Computed values

Task: estimate the PBEsol result for Ag2SiS3 (space group P21/c).
Answer: theoretical band gap 1.3 eV

Q: What does PBEsol give for La2NiSb (space group Pnma)?
A: The lowest optical phonon at the zone centre (negative if imaginary) is 47.84 cm⁻¹.

Task: estimate the EAM (force field) result for NiAg (space group Pmma).
Answer: lowest optical phonon at the zone centre (negative if imaginary) 75.66 cm⁻¹

Task: estimate the vdW-DF-cx result for Cs3AlF6 (space group I4/mmm).
Answer: theoretical smallest direct gap 6.176 eV

Task: estimate the r2SCAN result for silicon disulfide (SiS2) (space group C2/c).
Answer: volume 22 Å³/atom
As measured, SiS2 (I-42d) has a volume of 21.34 Å³/atom (diffraction).

Q: What does PBEsol give for CrRu (space group Pm-3m)?
A: The theoretical band gap is 0.0 eV.

Task: estimate the MACE-MPA-0 (machine-learned potential) result for bismuth(III) selenide (Bi2Se3) (space group R-3m) (at 2 GPa).
Answer: volume 27 Å³/atom
In experiments on Bi2Se3 (R-3m) at ambient pressure, the volume is 28.38 Å³/atom (diffraction).

Q: What does vdW-DF2 give for Sc2Hg3Sb4 (space group P-43m) (+3.6% uniaxial strain along [110]) (remark: doubtful: the result may have an error that comes from the set-up or the analysis)?
A: The hole mass (harmonic mean over directions) is 0.137 m_e.

Task: estimate the PBEsol result for Cs3TaSe4 (space group I-42m).
Answer: hole mass (harmonic mean over directions) 1.889 m_e

Task: estimate the HSE06+D3(BJ) result for C20H10Br8O4 (space group P-1) (remark: doubtful).
Answer: electron effective mass 2.05 m_e

Q: What does HSE06 give for a 2D sheet of USbAsO6 (+1% biaxial strain in its plane) (remark: doubtful)?
A: The ionization potential is 6.9 eV.

Task: estimate the r²SCAN+SOC result for Y3SiN (space group Pm-3m) (remark: doubtful).
Answer: density of states within about 0.2 eV of the Fermi level 0.531 states/eV per atom

Task: estimate the PET-OMat-S (machine-learned potential) result for WTiV2O8 (space group Cm).
Answer: shear modulus (Hill average) 57.45 GPa, Young's modulus (Hill average) 153.5 GPa, Poisson's ratio (Hill average) 0.336, longitudinal speed of sound in a polycrystal 6.837 km/s, transverse speed of sound in a polycrystal 3.399 km/s and elastic Debye temperature 484.9 K

Q: What does BLYP give for double perovskite La2FeCoO6 (space group R-3) (-0.75% uniaxial strain along [0001])?
A: The magnetic moment is 0.5 μB/atom.

Task: estimate the r2SCAN result for BaPt2P (space group I41/amd) (+4.5% biaxial strain in the (110) plane, other dimensions held).
Answer: density of states within about 0.2 eV of the Fermi level 0.311 states/eV per atom, energy relative to the unstrained cell 66.28 meV/atom and mean in-plane stress, positive in tension 8.070 GPa

Task: estimate the HSE06 result for WSTe (space group P2/m).
Answer: theoretical band gap 0.0 eV

Task: estimate the r2SCAN result for Pd3Sn (space group Fm-3m).
Answer: density 11.26 g/cm³, mean distance to the nearest neighbour 2.758 Å, lattice constant a 6.368 Å and mean distance from the Pd site to its 8 nearest neighbours 2.758 Å

Q: What does CHGNet 0.3.0 (machine-learned potential) give for Sr2Y2O5 (space group P4/mmm) (remark: without LO-TO splitting)?
A: The highest zone-center phonon is 665 cm-1.

Task: estimate the PET-MAD-S 1.6 (machine-learned potential) result for GaBPAs (space group R3m).
Answer: shear modulus (Hill average) 74.78 GPa, Young's modulus (Hill average) 180.9 GPa, elastic constant C11 202.6 GPa, elastic constant C12 52.11 GPa, elastic constant C13 43.14 GPa and elastic constant C33 254.6 GPa

Task: estimate the PET-MAD-S 1.6 (machine-learned potential) result for KInSe (space group P21/m) (on the lattice of KInPo).
Answer: shear modulus (Hill average) 5.69 GPa, Young's modulus (Hill average) 11.51 GPa, Poisson's ratio (Hill average) 0.012, longitudinal speed of sound in a polycrystal 1.861 km/s, transverse speed of sound in a polycrystal 1.308 km/s and elastic Debye temperature 124.9 K

Q: What does PBEsol+SOC give for Heusler PrAg2In (remark: not the ground state)?
A: The magnetic moment is 0.5 μB/atom.

Q: What does MACE-MPA-0 (machine-learned potential) give for UNi4Al (space group F-43m) (+3% biaxial strain in the (001) plane)?
A: The lowest optical phonon at the zone centre (negative if imaginary) is 39.03 cm⁻¹.

Task: estimate the SevenNet-0+D3(BJ) (machine-learned potential) result for C4H2N2O4 (space group P21/c) (at 3 GPa).
Answer: volume 9 Å³/atom
Experiment gives C4H2N2O4 (P21/c) at ambient pressure a volume of 10.12 Å³/atom (293 K, diffraction).

Task: estimate the r2SCAN result for PbSnO3 (space group R-3) (+1.5% uniaxial strain along [1-100]).
Answer: mean transverse strain -0.875 %